DFT results

Formula & Symmetry & System & Functional & Remark & Result & lab value \\
\hline
Hf5NbC3 & P31m & - & r2SCAN+D3(BJ)+SOC & - & mean density of states in a window of roughly ±0.2 eV centred on EF 0.726 states/eV per atom & - \\
BaMn2Al2 & I4/mmm, No. 139 & fixed BaMn2Sn2 cell & PBEsol & - & magnetic moment per atom 0.00 μ_B/atom & - \\
WMo2IrO8 & P2/m, No. 10 & - & PET-MAD-S 1.6 (machine-learned potential) & - & isotropic shear modulus μ (Hill approximation) 105.7 GPa; E_Hill 277.7 GPa; Poisson's ratio (Voigt–Reuss–Hill average) 0.314; vL (polycrystal) 6.670 km s⁻¹; shear sound speed (polycrystalline) 3.471 km s⁻¹; Debye temperature (elastic) 520.2 K & - \\
ordered ScTe0.5S0.5 & R-3m, No. 166 & fixed Y2TeS cell & PBEsol+SOC & - & theoretical bandgap 0.00 eV & - \\
Mo6Pt7 & R-3m, No. 166 & - & EAM (force field) & - & V/N 15.8 A^3/atom & - \\
ZrRuSi & Pnma, No. 62 & fixed TiRuSi cell & r2SCAN & - & mean density of states in a window of roughly ±0.4 eV centred on EF 0.419 states/eV per atom & - \\
Nb2CoSi3 & Cmmm & - & r2SCAN & - & D_calc 6.517 g cm⁻³; mean nearest-neighbour (NN) spacing 2.567 Å; unit cell dimension a 3.638 Å; length of lattice vector b 12.78 Å; lattice parameter c 3.607 Å; mean bond length between the Si site and its 12 nearest neighbours 2.720 Å & - \\
Ba2IrPtS6 & Fm-3m & - & r2SCAN & - & D_calc 6.376 g cm⁻³; mean nearest-neighbour (NN) spacing 2.596 Å; unit cell dimension a 9.619 Å; mean bond length between the S site and its 2 nearest neighbours 2.405 Å & - \\
V2FeCo3 & C2, No. 5 & (001) in-plane biaxial strain of +1.5% & PBEsol & - & largest Co–ligand distance in the first coordination shell 2.656 Å; out-of-plane strain normal to (001) -1.077 % & - \\
Sr2IrPt3Al4 & P-4m2 & - & r2SCAN & - & mean density of states in a window of roughly ±0.2 eV centred on EF 0.390 states/eV per atom; isotropic shear modulus μ (Hill approximation) 43.00 GPa; E_Hill 114.2 GPa; C11 164.1 GPa; C12 82.95 GPa; C13 88.41 GPa & - \\
Sr3PtAl2InGe2 & Amm2, No. 38 & - & PET-OMAD-S (machine-learned potential) & - & V/N 22.9 A^3/atom & - \\
YCu2BiO2Se2 & Cmm2, No. 35 & pressurized to 10 GPa & GW (G0W0@r2SCAN) & - & theoretical bandgap 2.08 eV & - \\
Fe3Cu4 & R3, No. 146 & biaxially strained by +4.5% in the (10-10) plane, cell otherwise fixed & EAM (force field) & - & strain energy 37.68 meV per atom; mean biaxial stress (tension positive) 9.835 GPa & - \\
Ca2CuRh3 & R-3m, No. 166 & - & PET-OMat-S (machine-learned potential) & - & lowest optical-branch frequency at the BZ center (negative for an imaginary mode) 95.61 cm-1 & - \\
NbCr3C4 & Pm-3m & -2% biaxial strain in the (001) plane & PBEsol & - & V/N 8.8 A^3/atom & - \\
CsRbCd2SbP & P-3m1, No. 164 & - & PBEsol & - & isotropic shear modulus μ (Hill approximation) 15.42 GPa; E_Hill 38.63 GPa; C11 69.06 GPa; C12 30.99 GPa; C13 8.59 GPa; C33 29.92 GPa & - \\
SnCd3Se4 & I4/mmm, No. 139 & (001) in-plane biaxial strain of -2% & r2SCAN & - & out-of-plane strain normal to (001) 1.409 % & - \\
C10H22Cl4Se2Sn & C2/c, No. 15 & pressurized to 1 GPa & HSE06+D3 & - & V/N 10.7 A^3/atom & C10H22Cl4Se2Sn (C2/c) at ambient pressure: volume 11.67 Å³/atom (120 K, diffraction) \\
Zr3O & R32 & - & r2SCAN & - & V/N 18.0 A^3/atom & Zr3O (R-3c): volume 17.83 Å³/atom (diffraction) \\
Rh & - & ε_[111] = +2.4%, uniaxial & revTPSS & - & V/N 13.7 A^3/atom & unstrained Rh (Fm-3m): volume 13.75 Å³/atom (diffraction) \\
scheelite-type KTcO4 & - & (001) in-plane biaxial strain of -1.6% & PBEsol & - & theoretical smallest valence-to-conduction band gap at the same k-point 3.432 eV & - \\
CrRu2MgZn & Pmmn & - & BEEF-vdW & doubtful: it includes the strain energy of another functional's geometry & ΔHf 0.02 eV atom⁻¹ & - \\
NiPt3O8 & P-3m1, No. 164 & (0001) in-plane biaxial strain of +0.75% & HSE06 & - & theoretical smallest valence-to-conduction band gap at the same k-point 2.103 eV & - \\
BiNbO4 & Cmc2_1, No. 36 & ε_[010] = +1%, uniaxial & PBEsol & - & orientationally averaged effective hole mass (harmonic average) 1.438 mₑ; strain energy 0.258 meV per atom; uniaxial stress (+ tensile, − compressive) 0.981 GPa & - \\
Pd3TeSSe4 & P3m1, No. 156 & - & r2SCAN+rVV10 & - & ΔHf -0.31 eV atom⁻¹ & - \\
Al4TeSe2S & P3m1, No. 156 & - & rev-vdW-DF2 & - & orientationally averaged effective hole mass (harmonic average) 0.318 mₑ & - \\
CuAlSe2 & R3m & - & PBEsol0 & - & theoretical bandgap 0.81 eV & CuAlSe2 (I-42d): band gap 2.67 eV (295 K) \\
Hf3PtS2Se6 & P2/m, No. 10 & ε_[010] = +1%, uniaxial & r2SCAN+D3(BJ) & - & theoretical bandgap 0.46 eV & - \\
ordered Mo1.5W1.5Si & R32, No. 155 & biaxially strained by +2% in the (0001) plane, cell otherwise fixed & LAK & - & theoretical bandgap 0.00 eV & - \\
CaBi2S4 & R-3m, No. 166 & - & r2SCAN+D3(BJ) & - & orientationally averaged effective hole mass (harmonic average) 0.852 mₑ; isotropic shear modulus μ (Hill approximation) 23.76 GPa; E_Hill 59.22 GPa; C11 98.28 GPa; C12 27.83 GPa & - \\
La4In2O & I4/mmm, No. 139 & - & PBEsol & - & V/N 28.7 A^3/atom & - \\
CeFe2Zn3 & P6/mmm & - & PBEsol+SOC & doubtful & mean density of states in a window of roughly ±0.4 eV centred on EF 1.558 states/eV per atom; maximum atom-resolved spin moment 2.061 Bohr magnetons; maximum on-site orbital magnetic moment (absolute value) 0.274 Bohr magnetons & - \\